crystal & symmetry & case & functional & result & experiment \\
\hline
BaSnS$_{2}$ & - & (010)-cut slab, with a thickness of about 12 Å & PBEsol & lattice constant a 6.045 angstrom; b lattice parameter 6.197 angstrom; nearest-neighbor distance averaged over all atoms 2.684 angstrom; height difference Δz between the highest and lowest atoms 9.136 angstrom & - \\
hexagonal antiperovskite BiBa$_{3}$N & - & - & PBEsol & lattice constant a 7.550 angstrom; unit-cell parameter c 6.618 angstrom; crystal density 6.455 g/cm3; nearest-neighbor distance averaged over all atoms 2.880 angstrom; average distance between Bi and its 12 nearest neighbours 3.898 angstrom & a = 7.613, c = 6.681 Å (Guinier powder XRD) \\
perovskite potassium magnesium fluoride & - & - & r2SCAN & lattice constant a 3.970 angstrom; crystal density 3.194 g/cm3; nearest-neighbor distance averaged over all atoms 2.150 angstrom; average distance between Mg and its 6 nearest neighbours 1.985 angstrom & a = 3.989 Å (cubic perovskite), density 3.15 g/cm³ (perovskite) \\
Zr$_{3}$NbC$_{4}$ & R-3m, no. 166 & N-on-C substitution (next to 6 Zr), substituted fraction x = 1/16 & r2SCAN & lattice constant a 3.283 angstrom; unit-cell parameter c 32.19 angstrom; average distance from the impurity site to the 6 nearest atoms 2.342 angstrom; change in average atomic volume -0.462 % & - \\